Calculated properties

Within GGA-PBEsol, BaAuSn in P63/mmc is found to have a bulk modulus B<sub>0</sub> of 47 GPa.

Mo2IrCo5 in Amm2 was studied in r²SCAN, where its volume per atom equals 12.0 Å^3/atom.

CaFe3O4 in Pm-3m (spins up-up-down) was studied in PBEsol+SOC, where its magnetic moment equals 0.50 μB/atom.

Within HSE, Ba2ZrSnS6 in Pmn21 is found to have a calculated smallest valence-to-conduction band gap at the same k-point of 2.174 eV.

Sc<sub>3</sub>CoGa<sub>3</sub>Ge<sub>2</sub> in P-62m, no. 189 was studied in r²SCAN, where its average DOS within approximately ±0.2 eV of the Fermi level equals 0.277 states/eV per atom.

Within HSE12, GaSCl in Amm2, no. 38 is found to have a calculated band gap E<sub>g</sub> of 4.26 eV.

Within AM05, NiCu<sub>2</sub> in Cmmm, no. 65 (in the NiAu<sub>2</sub> lattice) is found to have an average DOS within approximately ±0.2 eV of the Fermi level of 1.234 states/eV per atom.

NbCo<sub>4</sub>Al in F-43m, no. 216 was studied in HSE, where its average DOS within approximately ±0.2 eV of the Fermi level equals 0.564 states/eV per atom, its Voigt–Reuss–Hill shear modulus equals 92.28 GPa, its Young's modulus E in the Hill approximation equals 245.7 GPa, its elastic stiffness coefficient c<sub>11</sub> equals 350.2 GPa, its elastic stiffness coefficient c<sub>12</sub> equals 189.3 GPa and its elastic stiffness coefficient c<sub>44</sub> equals 101.1 GPa.

Within r²SCAN, KLaTi<sub>2</sub>O<sub>6</sub> in P4/mmm, no. 123 is found to have an elastic stiffness coefficient c<sub>33</sub> of 353.8 GPa, an elastic stiffness coefficient c<sub>44</sub> of 106.3 GPa, a Poisson's ratio (Voigt–Reuss–Hill average) of 0.259, an isotropic aggregate V<sub>P</sub> of 8.151 km/s, a transverse elastic wave velocity in the polycrystal of 4.652 km/s and a Debye temperature Θ<sub>D</sub> from the average sound velocity of 673.0 K.

MoAu<sub>5</sub> in P2/m, no. 10 (+1.6% biaxial strain in (001), no Poisson relaxation) was studied in HSE, where its calculated band gap E<sub>g</sub> equals 0.00 eV.

TaRuCoGa in F-43m, no. 216 (under biaxial strain of +2% in the (111) plane) was studied in OFR2, where its average DOS within approximately ±0.2 eV of the Fermi level equals 0.381 states/eV per atom, its Fermi-surface average of v<sub>F</sub> equals 3.275 10⁵ m/s, its spin polarization near E<sub>F</sub> equals 97.69 %, its largest atomic spin magnetic moment equals 0.949 μ_B, its energy difference ΔE with respect to the unstrained lattice equals 13.54 meV atom⁻¹ and its average in-plane normal stress (+ tensile, − compressive) equals 8.117 GPa.

Within rVV10, V<sub>2</sub>TiReS<sub>8</sub> in Amm2, no. 38 is found to have a volume per atom of 18.2 Å^3/atom.

Cu<sub>2</sub>As<sub>2</sub>O<sub>2</sub>SSe in P4mm, no. 99 was studied in r²SCAN+D4 (remark: doubtful: it includes the strain energy of another functional's geometry), where its enthalpy of formation equals -0.41 eV/atom.

FeCoPd4Ni5 in Cm (+3% biaxial strain in the (001) plane, other dimensions held) was studied in GGA-PBEsol, where its average nearest-neighbour interatomic distance equals 2.507 Å, its minimum distance from Co to its nearest neighbors equals 2.478 Å and its longest center-to-vertex distance in the Co coordination polyhedron equals 2.700 Å.

Within GGA-PBEsol, MnCoF<sub>6</sub> in R-3, no. 148 (remark: not the ground state) is found to have an enthalpy of formation of -2.11 eV/atom.

MgSiB<sub>4</sub> in P6/mmm, no. 191 was studied in DFT-LDA, where its average DOS within approximately ±0.2 eV of the Fermi level equals 0.157 states/eV per atom.

C<sub>6</sub>H<sub>8</sub>B<sub>2</sub>O<sub>4</sub> in P-1, no. 2 (under biaxial strain of +2.4% in the (010) plane) was studied in rVV10, where its energy difference ΔE with respect to the unstrained lattice equals 1.019 meV atom⁻¹ and its average in-plane normal stress (+ tensile, − compressive) equals 0.718 GPa.

Within GGA-PBEsol, CoNi5S8 in F-43m (+0.8% uniaxial strain along [110]) is found to have a volume per atom of 14.3 Å^3/atom.

BeSiSb<sub>2</sub> in Amm2, no. 38 was studied in GGA-PBEsol, where its enthalpy of formation equals 0.15 eV/atom.

corundum-type titanium sesquioxide in R-3c, no. 167 (+3% strain along [1-100], no Poisson relaxation) was studied in PET-OMat-S (machine-learned potential), where its energy difference ΔE with respect to the unstrained lattice equals 8.218 meV atom⁻¹ and its uniaxial stress (+ tensile, − compressive) equals 8.222 GPa.

Within PET-OMat-S (machine-learned potential), MgPb<sub>3</sub>Sn<sub>2</sub>S<sub>6</sub> in P3m1, no. 156 (remark: without LO-TO splitting) is found to have a highest-frequency Γ mode without LO–TO splitting of 270 cm-1.

FeCoPt<sub>4</sub> in P2<sub>1</sub>/m, no. 11 was studied in GGA-PBEsol, where its magnetic moment equals 0.98 μB/atom.

Al<sub>2</sub>Co<sub>5</sub>Ni in I4/mmm, no. 139 (in the Fe<sub>2</sub>Co<sub>5</sub>Ni lattice) was studied in HSE, where its average DOS within approximately ±0.2 eV of the Fermi level equals 0.315 states/eV per atom, its spin polarization near E<sub>F</sub> equals -10.59 % and its largest atomic spin magnetic moment equals 1.757 μ_B.

In experiments on unstrained Mn2Ga5 (P4/mbm), the ordered moment is 1.777 μB (for Mn, neutron diffraction). Within GGA-PBEsol, Mn<sub>2</sub>Ga<sub>5</sub> in P4/mbm, no. 127 (under biaxial strain of +1.2% in the (110) plane) is found to have an average DOS within approximately ±0.4 eV of the Fermi level of 0.461 states/eV per atom, a spin polarization near E<sub>F</sub> of -19.88 %, a largest atomic spin magnetic moment of 2.220 μ_B and an average in-plane normal stress (+ tensile, − compressive) of 3.084 GPa.

calcium acetylide (CaC<sub>2</sub>) in I4/mmm, no. 139 (under 4 GPa) was studied in GGA-PBEsol, where its relative volume variation equals -5.813 %.

Within r²SCAN, NaZrPO5 in C2/c is found to have a m<sub>e</sub>* of 1.44 m_0.

LiGe2 in R-3m (+2% uniaxial strain along [0001]) was studied in r²SCAN, where its lattice parameter a equals 3.919 Å, its density ρ equals 4.193 g/cm3, its average nearest-neighbour interatomic distance equals 2.572 Å and its average lateral strain equals -0.086 %.

AlBNP in C2/m (at 10 GPa) was studied in mBJ, where its calculated band gap E<sub>g</sub> equals 2.09 eV.

Within GGA-PBEsol, KBiSn2O6 in R3 is found to have an optical absorption threshold at 10 per micron of 3.034 eV, an optical reflectivity at a wavelength of 589 nm of 18.59 %, a refractive index n (λ = 589 nm) of 2.516, an Im(ñ) at 589 nm of 0.000, a refractive index n (λ = 193 nm) of 2.127 and an Im(ñ) at 193 nm of 1.360.

Mn<sub>4</sub>Rh<sub>4</sub>CuIr<sub>3</sub>Si<sub>4</sub> in P-43m, no. 215 was studied in HSE (remark: doubtful: it includes the strain energy of another functional's geometry), where its enthalpy of formation equals -0.70 eV/atom.

Within PBEsol+DMFT, TiMoInC in P6<sub>3</sub>mc, no. 186 is found to have a long-time d-shell moment in the paramagnet (maximum over sites) of 0.100 μ_B, a max. d-shell μ<sub>inst</sub> of 1.752 μ_B and a mass enhancement factor of 1.101.

CI3F3Ge in C2/m was studied in rVV10, where its hole effective mass (harmonic mean over directions) equals 1.436 m_0.